Computed values

tetragonal lithium indate, +2.4% (001) biaxial strain, out-of-plane dimension fixed by HSE06@PBE → calculated smallest direct gap 3.791 eV
CSi2 (Cm, No. 8) by r²SCAN → density of states within about 0.4 eV of the Fermi level 0.058 states/eV per atom
Lu6GaAlC2 (P4/mmm) by PET-OMat-S (machine-learned potential) → shear modulus (Hill average) 74.92 GPa, Young's modulus (Hill average) 174.4 GPa, elastic constant C11 201.9 GPa, elastic constant C12 28.93 GPa, elastic constant C13 28.56 GPa, elastic constant C33 201.5 GPa
NiMnV2O7 (C2, No. 5) by PW91 (remark: doubtful: it includes the strain energy of another functional's geometry) → formation energy -1.89 eV/atom
Ga4NPAs2 (R3m, No. 160) by DFT-LDA → density of states within about 0.2 eV of the Fermi level 0.067 states/eV per atom
ordered Zr0.5Ti0.5Si (Pmc21, No. 26) by r²SCAN → volume 16.3 Å³/atom
Zr2CSe MAX phase (P63/mmc, No. 194) by r²SCAN → density 6.873 g/cm³, mean distance to the nearest neighbour 2.456 Å, lattice constant a 3.482 Å, lattice constant c 12.59 Å, mean distance from the Se site to its 6 nearest neighbours 2.797 Å; vs experimental value: a = 3.462, c = 12.518 Å (211 MAX phase, hexagonal, powder, XRD Rietveld refinement)
Ca2AlTaO6 (P4/mmm, No. 123) by GGA-PBE → formation energy -2.98 eV/atom